crystal & space group & system & theory & remark & result & measured \\
\hline
fluorite-type nickel disilicide & - & - & r²SCAN & - & volume per atom 13.0 Å³ per atom & volume = 13.17 Å³/atom (diffraction) \\
protactinium oxytribromide & C2/m, no. 12 & +3.6% shear strain between [100] and [010] & HSE & - & calculated minimum vertical band gap 3.144 eV & - \\
boron subphosphide & R$\bar{3}$m, no. 166 & at 6 GPa & PET-OMat-S (machine-learned potential) & without LO-TO splitting & ω$_{max}$(Γ) 1075 1/cm & - \\
KLaHf2O6 & P4/mmm & - & GGA-PBE & doubtful & reciprocal of the direction-averaged inverse hole effective mass 1.665 m_0 & - \\
WRe$_{2}$S$_{3}$Se$_{3}$ & - & atomically thin sheet, -2% biaxial strain in its plane & HSE06@PBE & - & calculated minimum vertical band gap 0.873 eV & - \\
InAl$_{2}$N$_{3}$ & P$\bar{3}$m1, no. 164 & - & GW (G0W0 from PBE) & - & calculated bandgap 2.60 eV & - \\
ordered W$_{0.5}$Mo$_{0.5}$N & Imm2, no. 44 & - & PET-OMAD-S (machine-learned potential) & - & volume per atom 9.9 Å³ per atom & - \\
Ca2In3As3 & P4mm & - & SevenNet-l3i5 (machine-learned potential) & - & elastic tensor component C$_{44}$ 2.96 GPa & - \\
Ga$_{5}$AlSb$_{6}$ & P3m1, no. 156 & - & GGA-PBEsol & - & volume per atom 28.5 Å³ per atom & - \\
ordered Ga$_{0.8}$Al$_{0.2}$As & Cm, no. 8 & +1% uniaxial strain along [010] & PW91 & - & reciprocal of the direction-averaged inverse hole effective mass 0.067 m_0 & - \\
Fe3Rh3AsP2 & Pm & +0.75% uniaxial strain along [010] & GGA-PBE & - & total magnetic moment per atom 0.69 μB per atom & - \\
LaSO & Cmce & +1.5% uniaxial strain along [100] & MACE-MPA-0 (machine-learned potential) & - & volume per atom 19.8 Å³ per atom & unstrained LaSO (Cmce): volume = 19.43 Å³/atom (diffraction) \\
VSnS$_{4}$ & - & atomically thin sheet, +2% biaxial strain in its plane & WC & - & total magnetic moment per atom 0.11 μB per atom & - \\
LiBiCl$_{6}$ & R$\bar{3}$, no. 148 & -1% uniaxial strain along [0001] & GGA-PBEsol & - & unit cell dimension a 6.296 Å; lattice constant c 16.98 Å; density ρ 3.663 g/cc; mean distance to the closest neighbouring atom 2.514 Å; minimum distance from Bi to its nearest neighbors 2.508 Å; longest Bi bond length in the first coordination shell 2.508 Å & - \\
ordered Cd$_{0.75}$Zn$_{0.25}$Te$_{0.5}$Se$_{0.5}$ & Cmm2, no. 35 & +1.5% uniaxial strain along [010] & GLLB-SC & - & reciprocal of the direction-averaged inverse hole effective mass 0.228 m_0 & - \\
indium & Pm$\bar{3}$m, no. 221 & - & GGA-PBE & - & volume per atom 29.2 Å³ per atom & In (I4/mmm): volume = 25.49 Å³/atom (diffraction) \\